Task: estimate the r2SCAN+rVV10 result for RbNa7(C2O4)4 (P1).
Answer: formation energy -1.66 eV atom⁻¹

Task: estimate the r2SCAN+rVV10 result for Cs₂Na₂HfO₄ (Ibam).
Answer: formation energy -2.29 eV atom⁻¹

Q: What does DFT-r2SCAN give for Bi₃AsO₆ (C2/m)?
A: The formation energy is -1.25 eV atom⁻¹.

Q: What does DFT-r2SCAN give for La₂Pt (Pnma)?
A: The formation energy is -0.83 eV atom⁻¹.

Task: estimate the r2SCAN+U result for LiAlV4O8 (I-4).
Answer: formation energy -2.66 eV atom⁻¹

Q: What does r2SCAN+rVV10 give for monoclinic Cu₂SnS₃?
A: The formation energy is -0.43 eV atom⁻¹.
In experiments on Cu2SnS3 (Cc), the formation enthalpy is -264 kJ/mol, or -0.456 eV per atom (from its formation enthalpy from sulphides).

Task: estimate the DFT-r2SCAN result for LaYN₂ (Pna2₁).
Answer: formation energy -1.64 eV atom⁻¹

Task: estimate the DFT-HSE06 result for NaTaW₃O₁₂ (C2/c).
Answer: formation energy -2.30 eV atom⁻¹

Q: What does r2SCAN+rVV10 give for OsPt₃Sb₃As₃Te₂ (P1)?
A: The formation energy is -0.39 eV atom⁻¹.

Q: What does DFT-r2SCAN give for LuY₂BiO₇ (Cmcm)?
A: The formation energy is -2.94 eV atom⁻¹.

Q: What does DFT-HSE06 give for Ag2BiCuAl4O12 (Immm)?
A: The formation energy is -1.68 eV atom⁻¹.

Q: What does DFT-r2SCAN give for Mg₂Ir₅BeB₂ (P4/mbm)?
A: The formation energy is -0.56 eV atom⁻¹.

Q: What does r2SCAN+rVV10 give for CaHgMo₂O₈ (P2₁/c)?
A: The formation energy is -2.18 eV atom⁻¹.

Q: What does DFT-r2SCAN give for Ti₆C₂O (P4₂/mnm)?
A: The formation energy is -1.18 eV atom⁻¹.

Task: estimate the r2SCAN+rVV10 result for Hg(HF₂)F·H₂O (P2₁/m).
Answer: formation energy -1.44 eV atom⁻¹

Task: estimate the DFT-r2SCAN result for Co₅Zn₂GaSi₂ (P4mm).
Answer: formation energy -0.24 eV atom⁻¹

Task: estimate the r2SCAN+rVV10 result for NaSnP (R-3m).
Answer: formation energy -0.27 eV atom⁻¹

Q: What does DFT-HSE06 give for Ta₂O₅ (P6₃/mmc)?
A: The formation energy is -2.91 eV atom⁻¹.
Measurements on Ta2O5 (phase not stated) find a formation enthalpy of -489 kcal/mol, or -3.029 eV/atom (298 K).

Q: What does DFT-r2SCAN give for WPt₃ (P-6m2)?
A: The formation energy is -0.16 eV atom⁻¹.

Q: What does DFT-r2SCAN give for Hf₂B₂O₇ (Pnma)?
A: The formation energy is -3.24 eV atom⁻¹.

Task: estimate the DFT-HSE06 result for Ga₂Te₃ (Cc).
Answer: formation energy -0.42 eV atom⁻¹
Measurements on Ga2Te3 (F-43m) find a formation enthalpy of -199 kJ/mol (298 K, calorimetry).

Task: estimate the r2SCAN+rVV10 result for TlNb₈P₄Se₈ (P-6m2).
Answer: formation energy -1.01 eV atom⁻¹

Q: What does DFT-r2SCAN give for KSc₂Ti₆C₈ (Cmmm)?
A: The formation energy is -0.61 eV atom⁻¹.

Q: What does DFT-r2SCAN give for MnPtB (Cmcm)?
A: The formation energy is -0.41 eV atom⁻¹.